{"compound": "BaPdBiO₆", "space_group": "P312", "method": "SevenNet-0 (machine-learned potential)", "remark": "without LO-TO splitting", "highest optical phonon frequency at Γ [cm⁻¹]": 568}
{"compound": "rutile-type zirconia", "experiment": "ZrO2 (monoclinic, P21/c): smallest direct gap 5.3 eV (electron energy loss spectroscopy)", "method": "HSE12s", "theoretical Eg (direct) [eV]": 5.517}
{"compound": "Ag2MgGeS2Se2", "space_group": "Fmm2", "method": "GGA-PBEsol", "θD from elastic constants [K]": 212.9}
{"compound": "SnPbAuI₇", "space_group": "P1", "method": "TPSS", "remark": "doubtful: it includes the strain energy of another functional's geometry", "formation energy [eV per atom]": -0.45}
{"compound": "LaRhBiO₆", "space_group": "P312", "method": "PBEsol+U", "DOS near EF (about ±0.2 eV) [states/eV per atom]": 0.508, "spin polarization near the Fermi level [%]": -67.41, "max. atomic spin moment ms [μ_B]": 0.599}
{"compound": "luzonite-type InGa₃N₄", "experiment": "In0.25Ga0.75N (alloy, wurtzite, P63mc): band gap 2.71 eV (film, spectroscopic ellipsometry)", "method": "HSE", "theoretical Eg (direct) [eV]": 2.151}
{"compound": "Rb3K3Hg3Te2Se", "space_group": "Imm2", "method": "r²SCAN", "average distance from Se to its 8 nearest neighbors [Å]": 3.493}
{"compound": "Pd2In3", "space_group": "P-3m1", "method": "r2SCAN+D3(BJ)", "DOS near EF (about ±0.2 eV) [states/eV per atom]": 0.263}
{"compound": "Zn₅S₄Te", "space_group": "R3m", "method": "HSE", "frequency of the lowest Γ-point optical mode (negative values denote imaginary frequencies) [cm⁻¹]": 38.38}
{"compound": "Se₂PtS₆", "space_group": "C2/m", "method": "rVV10", "theoretical electronic band gap [eV]": 0.71}
{"compound": "W₃VSi₂C₆", "space_group": "P3m1", "method": "PBEsol+DMFT", "largest long-lived d-shell local moment in the paramagnetic state [μ_B]": 0.223, "largest instantaneous d-electron local moment [μ_B]": 1.714, "quasiparticle mass renormalization": 1.070}
{"compound": "HfZrGe₂", "space_group": "Pm", "method": "DFT-LDA", "theoretical electronic band gap [eV]": 0.00}